Calculated properties

DFT (PBEsol) run on BaH₂At (Cm), selenium dopant on an astatine site (22-fold site), 1 in 8 finished: average nearest-neighbor distance at the 22-coordinate dopant site = 3.765 Å, relative variation of the volume per atom = -5.463 %
HSE06+D3 run on 4H-CdBr₂, two-dimensional (2D) nanosheet, 2 layers finished: calculated band gap = 4.32 eV [expt.: bulk CdBr2 (R-3m): band gap = 4.47 eV]
BEEF-vdW run on TaNi₃, (0001) slab, about 13 Å thick, with Cu for the outermost Ni finished: work function φ = 4.75 eV
r2SCAN meta-GGA run on MgCd₂Te₃ (Cc) finished: ΔEf = -0.73 eV per atom
r2SCAN+SOC run on Ag₅Cu₄ (Fmm2) (remark: doubtful: it includes the strain energy of another functional's geometry) finished: ΔEf = 0.10 eV per atom
r2SCAN meta-GGA run on Rb₅Co₂O₄ (P1̄), iron dopant on a cobalt site (3-fold site), 1 in 8 finished: calculated largest Eg near the Fermi energy = 0.749 eV, calculated E_LUMO − E_HOMO = 0.253 eV
r2SCAN+SOC run on Hf3ZrTi2N6 (P4/mmm), neutral N vacancy (next to 2 Hf and 4 Ti), 48-atom cell, from the pure elements (remark: doubtful: it includes the strain energy of another functional's geometry) finished: defect formation energy = 3.13 eV
HSEsol+SOC run on (100)-oriented Au₂AgIn surface (I4̄m2), 10.2 Å film finished: calculated band gap = 0.00 eV
DFT (PBEsol) run on ScPd₄ZnInGa (Immm) finished: ΔEf = -0.70 eV per atom
HSE06 hybrid DFT run on AgCu₂Al (Pmmn) (remark: doubtful: it includes the strain energy of another functional's geometry) finished: ΔEf = -0.10 eV per atom
rev-vdW-DF2 run on ζ′-Au₅Sn, rhodium dopant on a tin site, 1 in 4 finished: near-Fermi-level density of states (DOS, window half-width ≈ 0.4 eV) = 0.388 states/eV per atom
SG4 run on BaPdRhGe2 (I-4m2) finished: near-Fermi-level density of states (DOS, window half-width ≈ 0.4 eV) = 0.630 states/eV per atom
PBEsol+DMFT run on CrPt₂Ni (I4̄m2), gold dopant on a nickel site, 1 in 8 finished: max. long-lived d moment (PM state) = 2.911 Bohr magnetons, max. instantaneous d moment = 3.336 Bohr magnetons
rev-vdW-DF2 run on ordered W₀.₇₅Mo₀.₂₅S₁.₅Te₀.₅ (P6̄m2), neutral sulfur monovacancy (site 3 of 3), 36-atom cell, from the pure elements finished: defect formation energy = 3.39 eV
r2SCAN meta-GGA run on ordered GaP₀.₅Sb₀.₅ (P1), neutral antimony monovacancy (site 1 of 3), 24-atom cell finished: avg. 1NN radial relaxation around the defect (+ outward, − inward) = -0.175 Å, maximum change in position of a host atom = 0.613 Å
r2SCAN meta-GGA run on In₅GaPAs₅ (Cm) finished: mean atomic volume = 27.0 Å^3/atom
rVV10 run on Hf₂VSnSe₈ (P2/m), two-dimensional (2D) nanosheet, 2 layers (remark: not the ground state) finished: near-Fermi-level density of states (DOS, window half-width ≈ 0.2 eV) = 0.214 states/eV per atom, electron spin polarization in an energy window around EF = 20.75 %, maximum site-projected spin moment = 0.619 Bohr magnetons
PET-OMat-S (machine-learned potential) run on ScBi₂SeS₃Cl (Cm) (remark: doubtful: it relaxed to a cell whose proportions differ from the given one's by over 8%) finished: ΔEf = -0.97 eV per atom
r2SCAN+SOC run on BaAuSn (P63/mmc), (11-20) surface, 4.7 Å film finished: work function φ = 3.48 eV
MACE-MPA-0 (machine-learned potential) run on ordered Sn₀.₇₅Si₀.₂₅O₂ (P3m1) finished: largest normal-mode wavenumber at the simulation cell's Brillouin-zone center = 1004 cm^-1
SCAN+rVV10 run on Cu₃Al₄ (R3m) finished: near-Fermi-level density of states (DOS, window half-width ≈ 0.2 eV) = 0.327 states/eV per atom
DFT (PBEsol) run on (110)-oriented VRuRhZn surface (F4̄3m), 4.2 Å film (remark: doubtful) finished: near-Fermi-level density of states (DOS, window half-width ≈ 0.2 eV) = 0.707 states/eV per atom
DFT-LDA run on L12-ordered CrPt₃ finished: near-Fermi-level density of states (DOS, window half-width ≈ 0.4 eV) = 1.072 states/eV per atom, electron spin polarization in an energy window around EF = 59.92 %, maximum site-projected spin moment = 2.571 Bohr magnetons, E_MCA (positive: easy axis, negative: easy plane) = 0.000 meV/atom, magnetocrystalline anisotropy constant K (K > 0 for an easy axis) = 0.000 MJ/m³, element-resolved orbital moment for the most magnetic element = 0.143 Bohr magnetons [expt.: ordered moment = 2.22 μB (for Cr, 300 K, ordered alloy)]
HSE06 hybrid DFT run on beta-InSe finished: calculated largest Eg near the Fermi energy = 1.251 eV, calculated E_LUMO − E_HOMO = 1.251 eV [expt.: band gap = 1.34 eV (12 K, photoluminescence)]
r2SCAN+rVV10+SOC run on (100)-oriented La₃GeN surface (P4/mbm), 10.5 Å film finished: E_surf = 0.90 J/m²
r2SCAN meta-GGA run on (110)-oriented AuAg₄Zn₄ surface (I4/mmm), 18.6 Å film (remark: doubtful: it includes the strain energy of another functional's geometry) finished: E_surf = 1.00 J/m²
HSE06 hybrid DFT run on ordered Hf₀.₅Ti₀.₅NbO₄ (Pm), neutral niobium monovacancy (site 2 of 2), 24-atom cell finished: near-Fermi-level density of states (DOS, window half-width ≈ 0.4 eV) = 0.360 states/eV per atom
MN12-SX run on ordered K₀.₅Na₀.₅NbO₃ (P4/mmm) finished: calculated band gap = 3.22 eV
HSE06 hybrid DFT run on SrBiAs (Cmcm), neutral bismuth monovacancy, 30-atom cell, from the pure elements (remark: doubtful: it includes the strain energy of another functional's geometry) finished: defect formation energy = 0.58 eV
GAM run on BaIrSbO₆ (P312) finished: maximum site-projected spin moment = 1.107 Bohr magnetons
r2SCAN+D3(BJ) run on IOF₃ (P2₁2₁2₁), tin dopant on an iodine site, 12.5% Sn finished: net spin magnetic moment per cell = 1 Bohr magnetons, maximum site-projected spin moment = 0.204 Bohr magnetons
r2SCAN meta-GGA run on Ag₂CuAu₃I₈ (C2) finished: ΔEf = -0.25 eV per atom